[r2SCAN+rVV10] rhombohedral Ag₂GeTeO₆ in R3: calculated energy band gap = 0.79 eV
[G0W0 with spin-orbit coupling] rhombohedral Pb₂YSbO₆ in R3: calculated energy band gap = 4.25 eV
[hybrid DFT (HSE06)] tetragonal ordered Ba₀.₅Sr₀.₅Zr₀.₅Ti₀.₅N₂ in P4mm: calculated energy band gap = 1.86 eV
[G0W0 with spin-orbit coupling] trigonal TeSe in P3₁21: calculated energy band gap = 0.91 eV; vs measured: Se0.5Te0.5 (alloy, P3121): optical gap = 0.75 eV (approximate, nominal composition, optical absorption)
[r2SCAN+U] tetragonal Zn₂GaMo₃O₈ in P4₃2₁2: calculated energy band gap = 2.29 eV
[DFT (r2SCAN)] HgZnGa3As3Se2 in P1: calculated energy band gap = 0.79 eV
[hybrid DFT (HSE06)] Lu4Sn3O12 in P-1: calculated energy band gap = 4.38 eV
[HSE06+D3] ZnTe (zinc telluride): calculated energy band gap = 2.43 eV; vs measured: band gap = 2.39 eV (2 K)
[hybrid DFT (HSE06)] tetragonal CsBaTaO₄ in P4/nmm: calculated energy band gap = 3.57 eV
[hybrid DFT (HSE06)] monoclinic ordered In₀.₅Al₀.₅Cl₂ in P2₁/c: calculated energy band gap = 4.96 eV
[hybrid DFT (HSE06)] monoclinic RbInTe₂ in C2/c: calculated energy band gap = 2.21 eV
[hybrid DFT (HSE06)] tetragonal KLiSbH in P4/nmm: calculated energy band gap = 1.51 eV
[hybrid DFT (HSE06)] tetragonal Cr₂TeO₆ in P4₂/mnm: calculated energy band gap = 3.63 eV
[DD-r2SCANH with spin-orbit coupling] monoclinic SrGa₂O₄ (strontium gallate) in P2₁: calculated energy band gap = 6.47 eV; vs measured: SrGa2O4 (phase not stated): optical gap = 4.7 eV (optical absorption)
[hybrid DFT (HSE06)] orthorhombic SrMg₂AlN₃ in Pnnm: calculated energy band gap = 2.97 eV
[r2SCAN+rVV10] monoclinic La₃YS₆ in P2₁/m: calculated energy band gap = 1.16 eV
[DFT (r2SCAN)] tetragonal Nb₁₁Pd in P4/mmm: calculated energy band gap = 0.00 eV
[r2SCAN+U] tetragonal Cu₂B₄O₇ in I4₁cd: calculated energy band gap = 2.38 eV
[DFT (r2SCAN)] cubic Hf₆Nb₂C₇ in Fm3̄m: calculated energy band gap = 0.00 eV
[G0W0 with spin-orbit coupling] Sr3MgCdSb2Te2 in R3m: calculated energy band gap = 1.57 eV
[G0W0 with spin-orbit coupling] trigonal Nb₃TeBrCl₆ in P3m1: calculated energy band gap = 1.67 eV
[hybrid DFT (HSE06)] triclinic GdGe₁₆PTe₃₀ in P1: calculated energy band gap = 0.76 eV
[hybrid DFT (HSE06)] monoclinic Y₂MgPtW₂O₁₂ in P2₁: calculated energy band gap = 2.84 eV
[r2SCAN+rVV10] Zn2Al3Sb3Te2 in Cmc21: calculated energy band gap = 1.61 eV